Calculated properties

r2SCAN+rVV10 run on ZnO in F-43m, -2.4% uniaxial strain along [110] finished: average volume per atom = 11.7 Å³ per atom [measured: unstrained ZnO (P63mc): volume 11.90 Å³/atom (293 K, diffraction)]
MS-PBEl run on trigonal BaBiPO₆ in P312, trigonal finished: average volume per atom = 15.0 Å³ per atom
HSE12s run on cubic MgPtCuGa intermetallic in F4̄3m, cubic finished: frequency of the lowest Γ-point optical mode (negative values denote imaginary frequencies) = 92.51 cm^-1
HSE06 run on rhombohedral titanium platinum nickel germanide Ti₂PtNiGe₂ in R3m, rhombohedral, uniaxial ε_[0001] = +2%, ε_⊥ = 0 finished: computed direct band gap = 1.647 eV
GAM run on BaRaSe2 in Pmmn, 2 + 2 superlattice (remark: doubtful) finished: m_e* = 0.46 m0
LDA run on rhombohedral cesium lanthanum indium iodide CsLaIn₂I₆ in R3, rhombohedral, +1.6% equibiaxial strain in (0001) finished: average volume per atom = 45.7 Å³ per atom
r2SCAN run on trigonal potassium gold sulfide KAu₃S₂ in P3̄m1, trigonal finished: ΔH_f = -0.51 eV atom⁻¹
PET-OMat-S (machine-learned potential) run on Fe5Al4Si in P4/mmm, +3% biaxial strain in the (110) plane (remark: without LO-TO splitting) finished: maximum zone-center phonon frequency (no LO-TO splitting) = 354 cm^-1
MACE-MPA-0 (machine-learned potential) run on orthorhombic TiIr intermetallic in Cmmm, orthorhombic, -1.5% equibiaxial strain in (001) finished: average volume per atom = 14.7 Å³ per atom [measured: unstrained TiIr (P4/mmm): volume 15.21 Å³/atom (diffraction)]
PBE0 run on tetragonal ordered BaSe₀.₇₅Te₀.₂₅ in I4/mmm, tetragonal, ε_[110] = +1%, uniaxial finished: computed band gap E_g = 3.30 eV
optB88-vdW run on tetragonal Au₂AgPdIn₂ intermetallic in P4̄m2, tetragonal finished: DOS within ~0.2 eV of E_F = 0.390 states/eV per atom
PET-MAD-S 1.6 (machine-learned potential) run on tetragonal Zr₆Ti₄ZnAg intermetallic in I4/mmm, tetragonal finished: ΔH_f = -0.02 eV atom⁻¹